First-principles data

AuYTe2 (space group R3m) by vdW-DF2 (remark: without LO-TO splitting) -> top optical phonon 198 cm⁻¹
ordered Si0.75Ge0.25 (space group Fm-3m, no. 225), with the lattice vectors of Ga3Ge by HSE03 (remark: doubtful: the k-mesh, or the interpolation on it, may be too coarse) -> density of states within about 0.2 eV of the Fermi level 0.525 states/eV per atom, mean Fermi velocity 13.44 10⁵ m/s
lithia (space group P4_2/mnm, no. 136) by r2SCAN+D3(BJ)-ATM -> volume 9.2 Å³ per atom [measured: Li2O (Fm-3m): volume = 8.23 Å³/atom (diffraction)]
NaLi3Cl3Br (space group Pm-3m, no. 221) by LDA -> calculated band gap 5.26 eV
MgZnCd2Te4 (space group Cm, no. 8), (010) plane strained biaxially by -3% by HSE -> calculated band gap 1.90 eV
Sc2MoAl2Ga (space group C2/m, no. 12), [010]–[100] shear strain: +3.6% by GGA-PBEsol -> density of states within about 0.2 eV of the Fermi level 0.772 states/eV per atom, energy relative to the unstrained cell 5.924 meV/atom, shear stress 3.019 GPa
Zn2CdAl2 (space group I4/mmm, no. 139) by GGA-PBEsol -> lowest optical phonon at the zone centre (negative if imaginary) 57.71 cm⁻¹
Sr2NiCuP2 (space group P-6m2) by r²SCAN -> calculated band gap 0.00 eV
Au4Ge4BiSb3 (space group P3m1, no. 156) by HSE -> density of states within about 0.4 eV of the Fermi level 0.395 states/eV per atom, energy of mixing from AuGeBi and AuGeSb in the P3m1 structure 4.174 meV/atom
CaSc2AlO (space group P4/mmm) by LDA -> energy of formation -1.56 eV per atom
Rb2Ra2O3 (space group C2/m, no. 12) by LDA -> volume 25.0 Å³ per atom
LaAuSi (space group P6_3mc, no. 186) by MACE-MPA-0 (machine-learned potential) (remark: doubtful) -> lowest optical phonon at the zone centre (negative if imaginary) 34.60 cm⁻¹
Ni4Au (space group R-3m, no. 166), at p = 6 GPa by HSEsol (remark: doubtful: the cell isn't fully relaxed) -> net moment 0.70 μB per atom
Ca2C3 (space group C2/m, no. 12) by LDA -> calculated band gap 0.98 eV
BeCu2Br2Cl2 (space group Fmm2, no. 42) by BEEF-vdW -> mean electron mass 0.34 electron masses
Mg2CdO3 (space group Cmcm, no. 63) by EV93 -> calculated smallest direct gap 2.851 eV
BiAsSe (space group C2/m, no. 12) by rVV10 (remark: without LO-TO splitting) -> top optical phonon 203 cm⁻¹
NbCu (space group P2/m, no. 10) by r²SCAN -> volume 14.8 Å³ per atom
Ga5AlP4Sb2 (space group Pmm2, no. 25) by MACE-MPA-0 (machine-learned potential) -> volume 23.4 Å³ per atom
TiZr2N (space group Immm, no. 71) by r²SCAN -> lowest optical phonon at the zone centre (negative if imaginary) 169.4 cm⁻¹
Ti2WCu (space group P4/mmm, no. 123), with the lattice vectors of Ti2WAl by GGA-PBEsol -> resistivity times mean free path, ρλ (in the basal plane) 8.482 10⁻¹⁶ Ω m², resistivity times mean free path, ρλ (along c) 10.26 10⁻¹⁶ Ω m²
Hf2VS3Se3 (space group P3m1, no. 156), with the lattice vectors of Hf2SnS3Se3 by rVV10 -> net moment 0.12 μB per atom
CuHg2GaTeS3 (space group P1, no. 1) by r²SCAN -> density 6.535 g/cm³, mean distance to the nearest neighbour 2.401 Å, lattice constant a 5.824 Å, lattice constant b 5.852 Å, lattice constant c 6.936 Å, mean distance from Te to its 4 nearest neighbours 2.687 Å
Ru2C (space group Pnnm, no. 58) by LDA -> calculated band gap 0.00 eV
Ta3Pd2 (space group I4/mmm), +2% biaxial strain in the (001) plane by r²SCAN -> density of states within about 0.2 eV of the Fermi level 0.708 states/eV per atom, mean in-plane stress, positive in tension 5.558 GPa
MgCd2Ge3As6 (space group C2, no. 5) by GGA-PBEsol -> volume 24.9 Å³ per atom
La2YCd3 (space group P-3m1) by LDA (remark: doubtful: it includes the strain energy of another functional's geometry) -> energy of mixing from LaCd and YCd in the Pm-3m structure 24.98 meV/atom
NaHTe (space group P2_1/m, no. 11) by PET-OMat-S (machine-learned potential) -> volume 24.6 Å³ per atom
La2Ni2GeSi (space group P-6m2) by GGA-PBEsol -> density of states within about 0.2 eV of the Fermi level 0.953 states/eV per atom, shear modulus (Hill average) 28.66 GPa, Young's modulus (Hill average) 78.29 GPa, elastic constant C11 144.4 GPa, elastic constant C12 100.2 GPa, elastic constant C13 67.30 GPa
LiAgGa2Te4 (space group I-4, no. 82), +3.6% uniaxial deformation along [110], cell otherwise fixed by LDA -> calculated smallest direct gap 0.775 eV
Al2NP (space group Pmn21), on the lattice of Ga2NP by r²SCAN -> calculated band gap 0.63 eV
BaPdTe2 (space group I-4m2) by SevenNet-l3i5 (machine-learned potential) -> elastic constant C44 11.34 GPa, Poisson's ratio (Hill average) 0.393, longitudinal speed of sound in a polycrystal 3.168 km/s, transverse speed of sound in a polycrystal 1.331 km/s, elastic Debye temperature 141.7 K